First-principles data

Q: What does r2SCAN give for Ce4BaO6 (space group No. 63)?
A: The bulk modulus B is 101 GPa.

Task: estimate the r²SCAN+U result for Ca7Cu16ZnO32 (space group P-4).
Answer: bulk modulus B 134 GPa

Task: estimate the r2SCAN result for LiNi3O6 (space group C2/m).
Answer: bulk modulus B 82 GPa

Task: estimate the r2SCAN result for CuYBaSe3 (space group No. 63).
Answer: bulk modulus B 50 GPa

Task: estimate the r²SCAN+rVV10 result for BiAsO4 (space group No. 14).
Answer: bulk modulus B 100 GPa

Q: What does r2SCAN give for Bi2O5 (space group No. 15)?
A: The bulk modulus B is 104 GPa.

Q: What does r²SCAN+D4 give for Cd2SbBr2 (space group No. 4)?
A: The bulk modulus B is 27 GPa.

Task: estimate the r2SCAN result for Cs2NaGdHF5 (space group I4mm).
Answer: bulk modulus B 33 GPa

Q: What does r2SCAN give for Pd6LaNa2KB2 (space group No. 191)?
A: The bulk modulus B is 66 GPa.

Task: estimate the r²SCAN+U result for Fe2Mg7O9 (space group No. 5).
Answer: bulk modulus B 164 GPa

Q: What does r2SCAN give for Hf2Zr4Pb2SnC4 (space group P3m1)?
A: The bulk modulus B is 134 GPa.

Task: estimate the r2SCAN result for Co6Gd2Ba2B6Br (space group No. 139).
Answer: bulk modulus B 102 GPa

Q: What does r2SCAN give for Ta3CsO6 (space group No. 193)?
A: The bulk modulus B is 83 GPa.

Task: estimate the r2SCAN result for Pt3NiCo2 (space group No. 12).
Answer: bulk modulus B 215 GPa

Q: What does r2SCAN give for Nb31VGe15B (space group P1)?
A: The bulk modulus B is 189 GPa.

Task: estimate the r²SCAN+rVV10 result for Ba4InC6H4 (space group No. 164).
Answer: bulk modulus B 61 GPa

Task: estimate the r²SCAN+rVV10 result for Y4ON3 (space group No. 166).
Answer: bulk modulus B 168 GPa

Task: estimate the r²SCAN+U result for SrNiO3 (space group Pnma).
Answer: bulk modulus B 96 GPa

Q: What does PBEsol give for PbPtY (space group No. 189)?
A: The bulk modulus B is 107 GPa.

Q: What does r2SCAN give for MgS (space group No. 194)?
A: The bulk modulus B is 65 GPa.
Experiment gives MgS (Fm-3m) a bulk modulus of 78.9 GPa (powder, high-pressure equation of state).

Q: What does r²SCAN+U give for spinel Fe2CoO4 (space group No. 227)?
A: The bulk modulus B is 183 GPa.
In the lab, it shows a bulk modulus of 185.7 GPa (single crystal, from measured single-crystal elastic constants).

Task: estimate the r2SCAN result for CrInCs2F6 (space group No. 225).
Answer: bulk modulus B 41 GPa

Q: What does r²SCAN+D4 give for NbTeSeBr2 (space group No. 2)?
A: The bulk modulus B is 23 GPa.

Q: What does r2SCAN give for SrCN2 (space group No. 58)?
A: The bulk modulus B is 60 GPa.

Q: What does PBEsol give for La2Ru2Al2B (space group I4/mmm)?
A: The bulk modulus B is 82 GPa.

Q: What does r2SCAN give for Zr8Ge8Sb3AsTe4 (space group No. 35)?
A: The bulk modulus B is 97 GPa.

Task: estimate the r2SCAN result for PdHf10C8S4 (space group No. 10).
Answer: bulk modulus B 161 GPa

Task: estimate the r²SCAN+U result for W12Y11SbO48 (space group No. 8).
Answer: bulk modulus B 190 GPa

Task: estimate the r2SCAN result for Rh5La6 (space group No. 58).
Answer: bulk modulus B 67 GPa

Task: estimate the r2SCAN result for Hf2LaKTe2O12 (space group No. 147).
Answer: bulk modulus B 69 GPa

Q: What does r2SCAN give for Zn15Mg11Cu2Te27 (space group No. 160)?
A: The bulk modulus B is 45 GPa.

Q: What does r2SCAN give for Ni3Mg2Li (space group No. 194)?
A: The bulk modulus B is 97 GPa.